Simulation summary

Cd7 Se2 Te5 (space group R3m, no. 160)
functional: Stillinger-Weber (force field)
c44: 20.41 GPa
Poisson's ratio (Hill): 0.289
longitudinal acoustic velocity (polycrystalline average): 3.586 km s⁻¹
isotropic aggregate V_S: 1.952 km s⁻¹
θ_D from the mean sound velocity: 204.0 K

ordered CsGe₀.₅Sn₀.₅I₃ (space group P4/m, no. 83)
functional: PET-OMat-S (machine-learned potential)
c44: 5.57 GPa

B2 RuHf
functional: revPBE
c44: 80.77 GPa
Poisson's ratio (Hill): 0.287
longitudinal acoustic velocity (polycrystalline average): 4.932 km s⁻¹
isotropic aggregate V_S: 2.697 km s⁻¹
θ_D from the mean sound velocity: 345.7 K

zinc selenide (space group P6₃mc, no. 186), cell parameters taken from ZnS
functional: PET-OMat-S (machine-learned potential)
c44: 18.87 GPa

C1 Hf1 N1 W1 (space group P4/mmm, no. 123)
functional: PET-MAD-S 1.6 (machine-learned potential)
c44: 60.96 GPa

Ru3 W1 (space group Pm3̄m, no. 221), cell parameters taken from NbRu₃
functional: DFT (PBE)
c44: 209.4 GPa
Poisson's ratio (Hill): 0.265
longitudinal acoustic velocity (polycrystalline average): 5.994 km s⁻¹
isotropic aggregate V_S: 3.391 km s⁻¹
θ_D from the mean sound velocity: 457.2 K

ordered CdS₀.₇₅Te₀.₂₅ (space group P3m1, no. 156)
functional: Stillinger-Weber (force field)
c44: 30.94 GPa
Poisson's ratio (Hill): 0.255
longitudinal acoustic velocity (polycrystalline average): 4.389 km s⁻¹
isotropic aggregate V_S: 2.517 km s⁻¹
θ_D from the mean sound velocity: 277.9 K

fcc ruthenium
functional: DFT (PBEsol)
c44: 275.2 GPa
Poisson's ratio (Hill): 0.247
longitudinal acoustic velocity (polycrystalline average): 7.028 km s⁻¹
isotropic aggregate V_S: 4.072 km s⁻¹
θ_D from the mean sound velocity: 566.8 K
observed: Ru (P63/mmc): longitudinal speed of sound 6.78 km/s (single crystal, 295 K); Ru (hcp, P63/mmc): Poisson's ratio 0.251, transverse speed of sound 3740 m/s; Ru (hexagonal, P63/mmc): Debye temperature 600 K

As1 Hg1 Se2 (space group R3̄m, no. 166)
functional: PET-OMat-S (machine-learned potential)
c44: 5.68 GPa
Poisson's ratio (Hill): 0.395
longitudinal acoustic velocity (polycrystalline average): 3.009 km s⁻¹
isotropic aggregate V_S: 1.254 km s⁻¹
θ_D from the mean sound velocity: 146.7 K

ordered MnZr₀.₅Ti₀.₅O₃ (space group R3, no. 146)
functional: rigid-ion Morse (force field)
c44: 51.15 GPa
Poisson's ratio (Hill): 0.294
longitudinal acoustic velocity (polycrystalline average): 6.888 km s⁻¹
isotropic aggregate V_S: 3.720 km s⁻¹
θ_D from the mean sound velocity: 541.1 K

Fe1 In1 Mo1 (space group I4mm, no. 107)
functional: PET-OMat-S (machine-learned potential)
c44: 73.46 GPa
Poisson's ratio (Hill): 0.304
longitudinal acoustic velocity (polycrystalline average): 4.795 km s⁻¹
isotropic aggregate V_S: 2.543 km s⁻¹
θ_D from the mean sound velocity: 335.9 K

YInN2 (space group P4/mmm)
functional: PET-MAD-S 1.6 (machine-learned potential)
c44: 105.0 GPa

rhombohedral sodium niobate (space group R3c, no. 161)
functional: DFT (PBE)
c44: 33.16 GPa
Poisson's ratio (Hill): 0.314
longitudinal acoustic velocity (polycrystalline average): 6.032 km s⁻¹
isotropic aggregate V_S: 3.144 km s⁻¹
θ_D from the mean sound velocity: 453.3 K

YSc5N6 (space group P-3m1)
functional: PET-OMAD-S (machine-learned potential)
c44: 157.3 GPa
Poisson's ratio (Hill): 0.184
longitudinal acoustic velocity (polycrystalline average): 9.237 km s⁻¹
isotropic aggregate V_S: 5.750 km s⁻¹
θ_D from the mean sound velocity: 832.3 K

Cu3Au-type TaIr₃
functional: r2SCAN meta-GGA
c44: 266.8 GPa
Poisson's ratio (Hill): 0.233
longitudinal acoustic velocity (polycrystalline average): 5.471 km s⁻¹
isotropic aggregate V_S: 3.230 km s⁻¹
θ_D from the mean sound velocity: 433.3 K

Mg1 Pb1 Se1 Te1 (space group R3m, no. 160)
functional: MACE-MPA-0 (machine-learned potential)
c44: 26.63 GPa
Poisson's ratio (Hill): 0.284
longitudinal acoustic velocity (polycrystalline average): 3.309 km s⁻¹
isotropic aggregate V_S: 1.818 km s⁻¹
θ_D from the mean sound velocity: 198.1 K